Calculated properties

When ordered Ta$_{0.5}$Nb$_{0.5}$Al (No. 225) (constrained to the TaNbMo$_2$ lattice) is calculated with DFT-PBE, the DOS within ~0.2 eV of E$_F$ is 1.055 states/eV per atom and the average Fermi velocity is 3.965 10⁵ m/s.
When cubic Li3Bi (Fm-3m) is calculated with MS2 (remark: doubtful: it includes the strain energy of another functional's geometry), the formation energy from the elements is -0.55 eV/atom. Experiment gives Li3Bi (Fm-3m) a formation enthalpy of -232.3 kJ/mol.
When alpha-cristobalite SiO2 (P41212) (at 3 GPa) is calculated with PET-OMAD-S (machine-learned potential), the bulk elastic modulus is 28 GPa. As measured, SiO2 (P41212) at ambient pressure has a bulk modulus of 16.4 GPa (single crystal, Brillouin scattering).
We ran PET-OMat-S (machine-learned potential) on cubic CdTe (P = 1.5 GPa) and found that its average volume per atom is 35.0 Å3/atom. Experiment gives CdTe (F-43m) at ambient pressure a volume of 34.01 Å³/atom (diffraction).
We ran BLYP+D3(BJ) on ordered Na$_{0.5}$Li$_{2.5}$Sb (No. 156) and found that its hole effective mass (harmonic mean over directions) is 0.522 m0 and its mixing energy relative to Na$_3$Sb and Li$_3$Sb in the P63/mmc structure is 20.34 meV atom⁻¹.
When Al (Fm-3m) (at 10 GPa) is calculated with DFT (LDA), the DOS within ~0.2 eV of E$_F$ is 0.364 states/eV per atom, the average Fermi velocity is 14.71 10⁵ m/s, the Drude ħω_p (rms average over x, y and z) is 12.48 eV and the mean ρ$_0$ × λ over crystal directions is 4.965 10⁻¹⁶ Ω m². Experiment gives Al (Fm-3m) at ambient pressure a plasma energy of 14.9 eV and a product of resistivity and mean free path of 7.6 10⁻¹⁶ Ω m² (single crystal, by Fuchs' model, residual resistivity against thickness).
We ran DFT-PBE on smithsonite (ZnCO$_3$) (No. 167) (remark: doubtful: it includes the strain energy of another functional's geometry) and found that its formation energy from the elements is -1.42 eV/atom. In experiments on ZnCO3 (R-3c), the formation enthalpy is -812.78 kJ/mol (smithsonite, 298 K).
We ran DFT-PBE on LaNiBN (P4/nmm) and found that its average volume per atom is 13.1 Å3/atom. Experimentally, it has a volume of 13.29 Å³/atom (diffraction).